Calculated properties

* CuInW2O8 in P2, No. 3: DFT-PBE volume per atom 12.1 Å³/atom; vs experimental value: CuInW2O8 (C2/c): volume = 11.68 Å³/atom (diffraction)
* ordered CdTe0.25Se0.75 in P-43m, No. 215: DFT-PBE volume per atom 31.1 Å³/atom
* CaMg2Sb2 in P-3m1, on the lattice of CaMg2Bi2: HSE06@PBE computed smallest valence-to-conduction band gap at the same k-point 1.833 eV
* Li4Hg2SiGeO8 in Pm: DFT-PBEsol theoretical density 5.920 g/cm^3, average nearest-neighbor distance 1.830 angstrom, unit-cell edge length a 5.177 angstrom, cell parameter along the b axis 6.599 angstrom, cell parameter along the c axis 5.400 angstrom, conventional unit-cell parameter β 90.08 degrees
* PdBr2, sheet, on the lattice of NiBr2: DFT-PBEsol average nearest-neighbor distance 2.590 angstrom, z_max − z_min of the atomic positions 3.082 angstrom, Pd-site bond length averaged over the 6 nearest neighbours 2.590 angstrom
* La2YScO6 in Amm2, No. 38: MACE-MPA-0 (machine-learned potential) (remark: without LO-TO splitting) ω_max(Γ) 594 1/cm
* NbP2 in P6/mmm, No. 191: DFT-PBEsol volume per atom 14.3 Å³/atom
* ordered Hg0.5Zn0.5Te in P-4m2, No. 115, +3% biaxial strain in the (110) plane, other dimensions held: DFT-PBE lowest optical-branch frequency at the BZ center (negative for an imaginary mode) 29.60 1/cm